With GGA-PBEsol, we obtain for TiMn2Ga (No. 225) (+2.4% biaxial strain in (001), no Poisson relaxation) (remark: doubtful; without LO-TO splitting) a highest-frequency Γ mode without LO–TO splitting of 273 1/cm.
Calculations on Nb3Pd (Pm-3n) (on the lattice of V3Pd) with PET-OMAD-S (machine-learned potential) (remark: without LO-TO splitting) yield a highest-frequency Γ mode without LO–TO splitting of 361 1/cm.
With GGA-PBEsol, we obtain for Ti4N3 (No. 65) (uniaxial strain ∥ [010]: -2.25%) (remark: without LO-TO splitting) a highest-frequency Γ mode without LO–TO splitting of 661 1/cm.
Calculations on chalcopyrite ZnGeP2 (+0.5% (110) biaxial strain) with r²SCAN (remark: without LO-TO splitting) yield a highest-frequency Γ mode without LO–TO splitting of 390 1/cm. Experimentally, unstrained ZnGeP2 (I-42d) has a highest zone-centre phonon of 399 cm⁻¹ (optical phonon spectroscopy).
Calculations on Mo2SeTe3 (No. 6) (under uniaxial strain of +3% in the [100] direction, other dimensions fixed) with rVV10 (remark: without LO-TO splitting) yield a highest-frequency Γ mode without LO–TO splitting of 288 1/cm.
Calculations on Ta2Pb (I4/mmm) with PET-OMat-S (machine-learned potential) (remark: without LO-TO splitting) yield a highest-frequency Γ mode without LO–TO splitting of 157 1/cm.
With GGA-PBEsol, we obtain for TlPbGaH6 (No. 156) (remark: without LO-TO splitting) a highest-frequency Γ mode without LO–TO splitting of 1475 1/cm.
With PET-OMAD-S (machine-learned potential), we obtain for NbRh2Pd (No. 123) (remark: without LO-TO splitting) a highest-frequency Γ mode without LO–TO splitting of 214 1/cm.
Calculations on Pd8Al (No. 139) with PET-MAD-S 1.6 (machine-learned potential) (remark: without LO-TO splitting) yield a highest-frequency Γ mode without LO–TO splitting of 229 1/cm.
With MACE-MPA-0 (machine-learned potential), we obtain for MnPt5 (No. 65) (remark: without LO-TO splitting) a highest-frequency Γ mode without LO–TO splitting of 199 1/cm.
Calculations on Zn6TeS4Se (Cm) with r²SCAN (remark: without LO-TO splitting) yield a highest-frequency Γ mode without LO–TO splitting of 324 1/cm.
Calculations on HfSnS2Se2 (No. 164) (-1% (0001) biaxial strain) with rev-vdW-DF2 (remark: without LO-TO splitting) yield a highest-frequency Γ mode without LO–TO splitting of 339 1/cm.
Calculations on 4H-Ag (No. 194) (uniaxial strain ∥ [11-20]: -2.4%) with LDA (remark: without LO-TO splitting) yield a highest-frequency Γ mode without LO–TO splitting of 210 1/cm.
Calculations on CeAg2Ga (No. 225) with HSE (remark: without LO-TO splitting) yield a highest-frequency Γ mode without LO–TO splitting of 143 1/cm.
With GGA-PBEsol, we obtain for TiMo2Pt (No. 40) (remark: without LO-TO splitting) a highest-frequency Γ mode without LO–TO splitting of 330 1/cm.
With r2SCAN+D3(BJ), we obtain for C2H3AuClN (P21/m) (remark: without LO-TO splitting) a highest-frequency Γ mode without LO–TO splitting of 3117 1/cm.
With GGA-PBEsol, we obtain for AuPt2Zn (No. 119) (remark: doubtful: differences from other cells or methods may come from unequal k-meshes, smearings or other settings; without LO-TO splitting) a highest-frequency Γ mode without LO–TO splitting of 180 1/cm.
With r²SCAN, we obtain for SrIn2PbCl6 (R3) (remark: without LO-TO splitting) a highest-frequency Γ mode without LO–TO splitting of 237 1/cm.
Calculations on Sc2SiSe (R-3m) with r²SCAN (remark: without LO-TO splitting) yield a highest-frequency Γ mode without LO–TO splitting of 350 1/cm.
Calculations on CsRbPb2STe2 (Cm) with r²SCAN (remark: without LO-TO splitting) yield a highest-frequency Γ mode without LO–TO splitting of 228 1/cm.
With GGA-PBEsol, we obtain for Mn2Fe3 (No. 12) (remark: without LO-TO splitting) a highest-frequency Γ mode without LO–TO splitting of 308 1/cm.
Calculations on chalcopyrite ZnSiP2 (I-42d) (at 5 GPa) with GGA-PBEsol (remark: without LO-TO splitting) yield a highest-frequency Γ mode without LO–TO splitting of 515 1/cm. Measurements on ZnSiP2 (I-42d) at ambient pressure find a highest zone-centre phonon of 494 cm⁻¹ (optical phonon spectroscopy).
With GGA-PBEsol, we obtain for SrZn2Al2 (I4/mmm) (remark: without LO-TO splitting) a highest-frequency Γ mode without LO–TO splitting of 253 1/cm.
With GGA-PBEsol, we obtain for AgCuAl (No. 69) (remark: without LO-TO splitting) a highest-frequency Γ mode without LO–TO splitting of 319 1/cm.